Calculated properties

orthorhombic GeO2 [Pbca] by DFT (r2SCAN) -> static dielectric constant 12.0 [experiment: GeO2 (P42/mnm): static permittivity 14.5 (single crystal, in the basal plane, infrared reflectance)]
rhombohedral KBa2AgBr6 [R3] by DFT (r2SCAN) -> static dielectric constant 6.7
rhombohedral RbCl3 [R-3m] by DFT-PBEsol -> static dielectric constant 7.4
gamma-Ge3N4, +3% strain applied along the [111] axis by DFT (r2SCAN) -> static dielectric constant 15.5 [experiment: Ge3N4 (amorphous): static permittivity 8 (CVD film)]
monoclinic Sr2P2O7 [C2/m], sheared by +2.25% between the [001] and [010] axes by DFT-PBEsol -> static dielectric constant 8.3 [experiment: unstrained Sr2P2O7 (α, Pnma): static permittivity 7.1 (ceramic, microwave frequency)]
monoclinic Sn2Cd2SeTe3 [Pm] by DFT-PBEsol (remark: doubtful) -> static dielectric constant 22.6
monoclinic Ba2Cu2STeSe [Cm] by DFT-PBEsol (remark: doubtful) -> static dielectric constant 18.3
LiCdInSe3 [Cm], +1.2% biaxial strain in the (001) plane by DFT-PBEsol (remark: doubtful) -> static dielectric constant 10.0
MgCdO2 [R-3m] by PBEsol+D3(BJ) -> static dielectric constant 14.0
tetragonal CaC4O4 [I41/amd] by DFT (r2SCAN) -> static dielectric constant 7.0
tetragonal Ba2GaO3Cl [P4/nmm] by r²SCAN+D3(BJ) -> static dielectric constant 15.7
rhombohedral CsNbCl6 [R-3], at p = 8 GPa by DFT (r2SCAN) -> static dielectric constant 8.0